First-principles data

* HfZrMoNi [P4mm]: PBEsol density of states within about 0.4 eV of the Fermi level 0.846 states/eV per atom
* Ti7Ir [Pm-3]: PET-MAD-S 1.6 (machine-learned potential) lowest optical phonon at the zone centre (negative if imaginary) 104.7 cm⁻¹
* HfIrCu [Cmcm]: HSE06 bulk modulus 188 GPa
* MgZrZnSn [Pmmm]: HSE06 (remark: doubtful: it includes the strain energy of another functional's geometry) formation energy -0.4 eV/atom
* RuWO4 [I41md]: AM05 (remark: doubtful: it includes the strain energy of another functional's geometry) energy of mixing from RuO2 and WO2 in the P42/mnm structure -114.0 meV/atom
* Mg2Hg2SSeTe2 [Cmm2]: PBEsol lowest optical phonon at the zone centre (negative if imaginary) 16.70 cm⁻¹
* HfPdTe4 [P-3m1]: PBEsol longitudinal speed of sound in a polycrystal 2.941 km/s, transverse speed of sound in a polycrystal 1.698 km/s, elastic Debye temperature 187.9 K
* Cs2MoOF5 [I4mm], under biaxial strain of -3.6% in the (001) plane, other dimensions fixed: mBJ largest spin moment on one atom 0.934 μB
* In2Al2AsSb3 [P3m1]: PBEsol formation energy -0.1 eV/atom
* PbCd5S6 [R3], lattice parameters set to PbCd5Se6 values: PBEsol lowest optical phonon at the zone centre (negative if imaginary) 43.63 cm⁻¹
* AgAl4 [R-3m], +1% uniaxial strain parallel to [11-20]: HSEsol energy relative to the unstrained cell 0.933 meV/atom, uniaxial stress, positive in tension 1.695 GPa
* AgCuHgGeTe4 [I-4]: r2SCAN (remark: without LO-TO splitting) highest zone-center phonon frequency 217 cm-1
* ordered Zr0.5Ti0.5B2 [P6/mmm], (1+1) SL: HSE06 computed band gap 0.0 eV
* orthorhombic CuGeO3, (001) plane strained biaxially by -0.5%: HSE06+D3(BJ) (remark: not the ground state) volume 12 Å³/atom; vs measured: unstrained CuGeO3 (Pmma): volume 11.98 Å³/atom (diffraction)
* Y2ErAuZn2 [P-3m1]: PET-OMat-S (machine-learned potential) elastic constant C44 29.20 GPa, Poisson's ratio (Hill average) 0.296, longitudinal speed of sound in a polycrystal 3.683 km/s, transverse speed of sound in a polycrystal 1.982 km/s, elastic Debye temperature 232.4 K
* Cs2Pb2STe2 [C2/m]: PBEsol volume 43 Å³/atom